Relaxed structures from a DFT study of Mn on Ga's site in GaN (P63mc)

They can include metastable forms, forms that only their symmetry keeps from distorting, and reference structures, such as a clean host or a free molecule. Many lattices were held, and may come from another functional.

A supercell with the defect (35 Ga, 1 Mn and 36 N atoms, charge +2, net moment 2 μB), relaxed in r2SCAN:
72
Lattice="9.567 0 0 4.7835 8.2853 0 0 0 10.3854" pbc="T T T"
Ga 3.216 1.874 0.021
Ga 6.352 1.874 0.021
Ga 4.784 4.603 0.008
Ga 7.931 4.61 0.021
Ga 11.203 4.609 0.021
Ga 6.363 7.326 0.021
Ga 12.771 7.326 0.021
Ga 9.567 7.364 0.017
N 9.567 1.841 1.806
N 3.193 1.845 1.955
N 6.374 1.845 1.955
N 4.784 4.603 1.958
N 7.967 4.604 1.955
N 11.168 4.604 1.955
N 6.377 7.359 1.955
N 9.567 7.364 1.963
N 12.758 7.359 1.955
Ga 1.634 0.898 2.587
Ga 4.784 0.914 2.612
Ga 7.934 0.898 2.587
Ga 3.196 3.686 2.615
Ga 6.372 3.686 2.615
Ga 9.567 3.728 2.586
Ga 4.784 6.437 2.614
Ga 7.978 6.447 2.612
Ga 11.156 6.447 2.612
N 1.589 0.924 4.527
N 7.978 0.924 4.527
N 9.567 3.676 4.527
N 4.784 0.921 4.56
N 3.189 3.682 4.562
N 6.379 3.681 4.562
N 4.784 6.445 4.561
N 7.972 6.443 4.56
N 11.163 6.443 4.56
Ga 3.19 1.843 5.189
Ga 6.378 1.843 5.19
Ga 9.567 1.841 5.163
Ga 4.784 4.603 5.196
Ga 7.971 4.602 5.189
Ga 11.164 4.602 5.19
Ga 6.377 7.363 5.189
Ga 9.567 7.364 5.197
Ga 12.758 7.363 5.189
N 9.567 1.841 7.123
N 3.183 1.838 7.16
N 6.384 1.837 7.16
N 4.784 4.603 7.151
N 7.979 4.599 7.16
N 11.156 4.599 7.16
N 6.378 7.372 7.16
N 9.567 7.364 7.152
N 12.756 7.371 7.16
Ga 1.584 0.927 7.741
Ga 7.983 0.926 7.741
Ga 9.567 3.67 7.741
Ga 4.784 0.914 7.779
Ga 3.193 3.684 7.78
Ga 6.374 3.684 7.78
Ga 4.784 6.439 7.78
Ga 7.978 6.447 7.779
Ga 11.157 6.447 7.779
N 4.784 0.918 9.744
N 3.191 3.683 9.739
N 6.376 3.683 9.739
N 4.784 6.442 9.74
N 7.975 6.446 9.744
N 11.159 6.445 9.744
N 1.496 0.978 9.785
N 8.072 0.978 9.785
N 9.567 3.568 9.785
Mn 9.567 1.841 10.373

A supercell with the defect (95 Ga, 1 Mn and 96 N atoms, charge +2, net moment 2 μB), relaxed in r2SCAN:
192
Lattice="12.756 0 0 6.378 11.047 0 0 0 15.5782" pbc="T T T"
Ga 6.378 1.846 0.001
Ga 3.218 1.875 0.02
Ga 9.539 1.874 0.02
Ga 4.797 4.611 0.002
Ga 7.962 4.611 0.002
Ga 11.122 4.612 0.019
Ga 14.393 4.611 0.02
Ga 6.379 7.352 0.002
Ga 9.565 7.363 0
Ga 12.756 7.368 0.006
Ga 15.949 7.362 0.001
Ga 7.961 10.087 0.019
Ga 11.165 10.124 0.007
Ga 14.347 10.124 0.007
Ga 17.552 10.086 0.02
N 12.755 1.84 1.808
N 3.191 1.844 1.955
N 6.377 1.842 1.951
N 9.564 1.844 1.955
N 4.783 4.602 1.954
N 7.972 4.602 1.954
N 11.158 4.602 1.954
N 14.354 4.602 1.954
N 6.378 7.364 1.954
N 9.566 7.364 1.952
N 12.756 7.364 1.956
N 15.946 7.363 1.951
N 7.971 10.122 1.954
N 11.161 10.126 1.956
N 14.35 10.126 1.956
N 17.541 10.122 1.955
Ga 1.632 0.898 2.592
Ga 4.794 0.914 2.606
Ga 7.961 0.914 2.605
Ga 11.122 0.897 2.593
Ga 3.199 3.688 2.612
Ga 6.378 3.683 2.604
Ga 9.556 3.688 2.612
Ga 12.756 3.725 2.592
Ga 4.784 6.443 2.604
Ga 7.972 6.443 2.603
Ga 11.16 6.456 2.605
Ga 14.351 6.455 2.605
Ga 6.378 9.193 2.612
Ga 9.577 9.198 2.605
Ga 12.756 9.205 2.605
Ga 15.934 9.198 2.606
N 1.586 0.926 4.528
N 11.172 0.926 4.528
N 12.757 3.672 4.528
N 4.783 0.921 4.553
N 7.975 0.921 4.553
N 3.191 3.683 4.554
N 6.379 3.682 4.554
N 9.567 3.683 4.554
N 4.784 6.445 4.554
N 7.974 6.445 4.554
N 11.163 6.443 4.552
N 14.351 6.443 4.552
N 6.379 9.206 4.554
N 9.567 9.207 4.553
N 12.757 9.206 4.555
N 15.947 9.207 4.553
Ga 3.193 1.844 5.194
Ga 6.379 1.843 5.2
Ga 9.565 1.844 5.194
Ga 12.757 1.842 5.199
Ga 4.788 4.605 5.2
Ga 7.97 4.605 5.2
Ga 11.159 4.605 5.194
Ga 14.355 4.605 5.194
Ga 6.379 7.361 5.2
Ga 9.567 7.364 5.2
Ga 12.757 7.366 5.2
Ga 15.947 7.364 5.2
Ga 7.973 10.123 5.194
Ga 11.163 10.126 5.2
Ga 14.351 10.126 5.2
Ga 17.541 10.123 5.194
N 3.186 1.84 7.146
N 9.568 1.84 7.146
N 12.755 1.841 7.147
N 11.163 4.601 7.146
N 14.348 4.601 7.146
N 7.972 10.128 7.146
N 17.539 10.128 7.146
N 6.377 1.84 7.152
N 4.782 4.602 7.153
N 7.973 4.602 7.153
N 6.377 7.365 7.153
N 9.567 7.365 7.152
N 12.755 7.364 7.153
N 15.944 7.364 7.152
N 11.16 10.126 7.152
N 14.35 10.126 7.152
Ga 1.596 0.919 7.787
Ga 4.783 0.92 7.789
Ga 7.971 0.92 7.789
Ga 11.158 0.919 7.786
Ga 3.188 3.682 7.788
Ga 6.377 3.682 7.791
Ga 9.567 3.682 7.788
Ga 12.755 3.685 7.786
Ga 4.782 6.444 7.791
Ga 7.972 6.444 7.791
Ga 11.161 6.444 7.79
Ga 14.35 6.444 7.789
Ga 6.377 9.206 7.788
Ga 9.567 9.205 7.79
Ga 12.755 9.206 7.79
Ga 15.944 9.205 7.79
N 1.597 0.92 9.747
N 4.783 0.923 9.749
N 7.974 0.923 9.749
N 11.159 0.92 9.747
N 6.379 3.683 9.748
N 12.756 3.686 9.747
N 4.783 6.446 9.748
N 7.974 6.446 9.748
N 11.162 6.443 9.75
N 14.351 6.443 9.75
N 12.756 9.207 9.747
N 15.947 9.207 9.75
N 3.188 3.682 9.75
N 9.569 3.683 9.75
N 6.379 9.209 9.751
N 9.566 9.207 9.75
Ga 3.192 1.843 10.378
Ga 6.378 1.843 10.381
Ga 9.565 1.843 10.378
Ga 12.756 1.842 10.351
Ga 4.786 4.605 10.379
Ga 7.971 4.605 10.379
Ga 11.161 4.606 10.379
Ga 14.352 4.606 10.378
Ga 6.379 7.363 10.379
Ga 9.567 7.365 10.382
Ga 12.756 7.367 10.381
Ga 15.946 7.365 10.382
Ga 7.974 10.125 10.379
Ga 11.163 10.127 10.381
Ga 14.35 10.127 10.38
Ga 17.539 10.125 10.379
N 6.377 1.84 12.345
N 12.754 1.84 12.323
N 4.782 4.603 12.34
N 7.972 4.603 12.341
N 6.377 7.365 12.341
N 9.567 7.365 12.346
N 12.755 7.364 12.342
N 15.943 7.364 12.345
N 11.16 10.126 12.342
N 14.349 10.126 12.342
N 3.182 1.84 12.355
N 9.571 1.84 12.355
N 11.165 4.598 12.356
N 14.345 4.598 12.355
N 7.97 10.132 12.357
N 17.54 10.131 12.356
Ga 1.585 0.926 12.931
Ga 11.168 0.925 12.931
Ga 12.756 3.671 12.931
Ga 4.785 0.916 12.973
Ga 7.968 0.916 12.972
Ga 3.196 3.687 12.973
Ga 6.377 3.682 12.974
Ga 9.558 3.687 12.973
Ga 4.783 6.444 12.975
Ga 7.971 6.444 12.975
Ga 11.163 6.449 12.974
Ga 14.347 6.448 12.973
Ga 6.377 9.197 12.974
Ga 9.571 9.205 12.974
Ga 12.755 9.206 12.975
Ga 15.938 9.205 12.973
N 4.767 0.92 14.936
N 7.989 0.919 14.936
N 3.193 3.685 14.934
N 6.379 3.68 14.934
N 9.566 3.684 14.934
N 4.783 6.446 14.934
N 7.975 6.446 14.934
N 11.172 6.43 14.936
N 14.341 6.43 14.936
N 6.379 9.205 14.935
N 9.56 9.222 14.937
N 12.756 9.206 14.936
N 15.952 9.221 14.936
N 1.494 0.985 14.979
N 11.26 0.979 14.979
N 12.76 3.562 14.977
Mn 12.754 1.84 15.565

A supercell with the defect (35 Ga, 1 Mn and 36 N atoms, charge +2, net moment 2 μB), relaxed in HSE06 with r2SCAN's correction to the forces for the k-mesh:
72
Lattice="9.5511 0 0 4.7755 8.2715 0 0 0 10.3603" pbc="T T T"
Ga 3.215 1.876 0.022
Ga 6.341 1.876 0.022
Ga 4.778 4.598 0.007
Ga 7.917 4.605 0.022
Ga 11.19 4.604 0.022
Ga 6.353 7.313 0.021
Ga 12.753 7.312 0.022
Ga 9.553 7.355 0.017
N 9.548 1.836 1.798
N 3.185 1.84 1.951
N 6.36 1.84 1.95
N 4.773 4.593 1.954
N 7.95 4.595 1.951
N 11.146 4.595 1.95
N 6.363 7.344 1.95
N 12.733 7.344 1.95
N 9.548 7.35 1.959
Ga 1.632 0.892 2.578
Ga 4.773 0.911 2.604
Ga 7.914 0.892 2.578
Ga 3.188 3.678 2.608
Ga 6.358 3.678 2.608
Ga 9.549 3.724 2.578
Ga 4.773 6.424 2.608
Ga 7.962 6.435 2.604
Ga 11.135 6.434 2.604
N 1.589 0.925 4.515
N 4.778 0.923 4.55
N 7.967 0.925 4.515
N 9.554 3.672 4.515
N 7.961 6.435 4.55
N 11.147 6.435 4.55
N 3.186 3.678 4.551
N 6.371 3.678 4.551
N 4.778 6.437 4.551
Ga 9.554 1.841 5.145
Ga 3.187 1.843 5.175
Ga 6.369 1.843 5.176
Ga 4.778 4.598 5.184
Ga 7.959 4.597 5.175
Ga 11.148 4.597 5.176
Ga 6.368 7.353 5.175
Ga 9.553 7.355 5.184
Ga 12.738 7.353 5.175
N 3.175 1.832 7.144
N 6.372 1.832 7.144
N 9.549 1.836 7.103
N 4.773 4.593 7.135
N 7.963 4.589 7.144
N 11.134 4.589 7.144
N 6.365 7.358 7.144
N 9.548 7.35 7.137
N 12.732 7.358 7.144
Ga 1.578 0.924 7.716
Ga 7.969 0.924 7.716
Ga 9.548 3.661 7.716
Ga 4.773 0.911 7.759
Ga 3.185 3.677 7.76
Ga 6.361 3.677 7.76
Ga 4.773 6.427 7.76
Ga 7.962 6.434 7.759
Ga 11.135 6.434 7.759
N 4.778 0.919 9.722
N 3.189 3.68 9.717
N 6.368 3.68 9.717
N 4.778 6.433 9.717
N 7.963 6.437 9.723
N 11.143 6.437 9.722
N 1.492 0.98 9.763
N 8.066 0.981 9.764
N 9.553 3.559 9.764
Mn 9.554 1.84 10.348

A supercell with the defect (35 Ga, 1 Mn and 36 N atoms, charge +2, net moment 2 μB), relaxed in PBEsol with r2SCAN's correction to the forces for the k-mesh:
72
Lattice="9.5416 0 0 4.7708 8.2633 0 0 0 10.3637" pbc="T T T"
Ga 3.209 1.871 0.02
Ga 6.339 1.871 0.02
Ga 4.773 4.593 0.008
Ga 7.914 4.6 0.02
Ga 11.175 4.599 0.02
Ga 6.349 7.31 0.02
Ga 9.545 7.349 0.017
Ga 12.74 7.31 0.02
N 9.538 1.833 1.794
N 3.181 1.838 1.95
N 6.355 1.838 1.95
N 7.943 4.59 1.95
N 11.134 4.589 1.949
N 6.356 7.337 1.949
N 12.721 7.337 1.95
N 4.768 4.588 1.954
N 9.539 7.342 1.958
Ga 1.625 0.894 2.581
Ga 4.768 0.909 2.606
Ga 7.911 0.893 2.581
Ga 3.184 3.674 2.609
Ga 6.352 3.674 2.609
Ga 9.538 3.714 2.581
Ga 4.768 6.418 2.609
Ga 7.954 6.428 2.606
Ga 11.123 6.428 2.606
N 1.588 0.924 4.517
N 7.96 0.924 4.517
N 9.545 3.669 4.517
N 4.774 0.922 4.55
N 3.183 3.675 4.551
N 6.365 3.675 4.552
N 4.774 6.431 4.551
N 7.953 6.429 4.55
N 11.136 6.429 4.55
Ga 3.183 1.841 5.179
Ga 6.364 1.841 5.179
Ga 9.544 1.839 5.153
Ga 4.773 4.593 5.185
Ga 7.952 4.593 5.179
Ga 11.136 4.593 5.179
Ga 6.362 7.347 5.179
Ga 9.544 7.348 5.186
Ga 12.726 7.347 5.179
N 3.172 1.83 7.145
N 6.364 1.83 7.146
N 9.539 1.833 7.108
N 4.768 4.588 7.134
N 7.954 4.584 7.145
N 11.123 4.584 7.145
N 6.358 7.35 7.145
N 9.539 7.342 7.136
N 12.719 7.349 7.145
Ga 1.577 0.922 7.728
Ga 7.96 0.922 7.728
Ga 9.539 3.658 7.728
Ga 4.768 0.91 7.763
Ga 3.182 3.673 7.763
Ga 6.354 3.673 7.763
Ga 4.768 6.42 7.763
Ga 7.954 6.428 7.762
Ga 11.124 6.428 7.763
N 4.774 0.918 9.723
N 3.185 3.676 9.717
N 6.363 3.676 9.717
N 4.774 6.428 9.718
N 7.958 6.432 9.722
N 11.132 6.431 9.723
N 1.489 0.981 9.767
N 8.058 0.981 9.767
N 9.545 3.554 9.767
Mn 9.545 1.839 10.35
